compound  space group  system  measured  functional  remark  result
N2 Sr1  I4/mmm  -  -  LDA  -  magnetic moment 0.00 μ_B/atom
CaZn11  I41/amd  (100) surface  -  r2SCAN  -  surface energy 1.17 J/m²
Ge1 O4 Sr2  P2_1/c  temperature: 300  -  PBEsol  -  largest eigenvalue of the κl tensor at 300 K (Peierls–Boltzmann equation, DFT-PBEsol) 2.24 W/mK; orientation-averaged κph at 300 K with all elements monoisotopic, from PBEsol Boltzmann transport 1.81 W/mK; four-phonon scattering fraction for heat-carrying phonons at 300 K (BTE, PBEsol) 11.0 %; thermal-conductivity-weighted median phonon mean free path Λ50 at 300 K (Boltzmann transport, PBEsol) 13.0 nm; a-axis lattice thermal conductivity at 300 K (BTE, PBEsol) 1.60 W/mK; b-axis lattice thermal conductivity κ_lat at 300 K (PBEsol, phonon BTE) 2.24 W/mK
As1 Ge1 Te2  P4/mmm  -  -  r2SCAN+rVV10  -  heat of formation 0.07 eV per atom
Ag1 P1 S1  Pnma  -  -  BSE on r2SCAN  -  linear dichroism at the S 1s absorption edge 0.33 Mb; Bethe-Salpeter exciton binding energy Eb of the first S 1s absorption peak -0.5 eV
Ca1 Pd4 Si3  P4/mmm  -  -  G₀W₀@r2SCAN  -  inelastic lifetime τ of 2 eV electrons in the G0W0 approximation 5.9 fs; inelastic mean free path (IMFP) of 2 eV electrons from G₀W₀ 5.6 nm; inelastic mean free path (IMFP) of 5 eV electrons from G₀W₀ 1.3 nm; hot-hole lifetime at 2 eV (G0W0) 7.4 fs; G0W0 hole inelastic mean free path at 2 eV 3.3 nm
In2 Sn1 Te1  I-42d  -  -  r2SCAN  -  cell volume per atom 36.5 Å3/atom
CsYHgSe3  Cmcm  -  -  DEVSIM, from AMSET on HSE06's bands  -  NMOS drive current 431 μA/μm
Cr2GaC MAX phase  -  -  bulk modulus = 188 GPa (powder, synchrotron XRD in a diamond anvil cell to 50 GPa)  LDA  -  bulk elastic modulus 217 GPa
Bi4 Mg1 O9  P2/c  -  -  HSE06  -  cell volume per atom 14.3 Å3/atom
tau-MnAl  P4/mmm  -  MnAl (phase not stated): formation enthalpy = -43.4 kJ/mol, or -0.225 eV/atom  r2SCAN  -  heat of formation -0.32 eV per atom
Sb1 Sn4 Te3  R-3m  spin-orbit: if heavy  -  the Boltzmann equation for a metal (r2SCAN, scaled by Ziman's formula, with PBEsol's spin-orbit correction)  -  r2SCAN Ziman electron-phonon resistivity at 77 K, SOC-corrected where applicable 13.61 micro-ohm cm
MnPdTeO6  P-31c  -  -  r2SCAN+U  -  bulk elastic modulus 130 GPa
Ru1 Si2 Sr1  Cmcm  (131)-oriented surface  -  r2SCAN  perhaps lowered by a distortion  surface energy 1.03 J/m²
Ga1 In1 Te3  Cc  -  -  PBEsol  -  integrated intensity of the strongest infrared band 130 km/mol per formula unit; summed intensity of all IR-active modes per unit volume 4.54 km/mol per Å³; strongest IR peak intensity normalized to the sum of all IR intensities 17 %; maximum phonon frequency ω_max at the Gamma point (no NAC) 216 cm^-1
fergusonite LuNbO4  -  -  -  G₀W₀@r2SCAN, with spin-orbit coupling where it matters, at 300 K  -  G0W0 electron density-of-states effective mass 4.10 m₀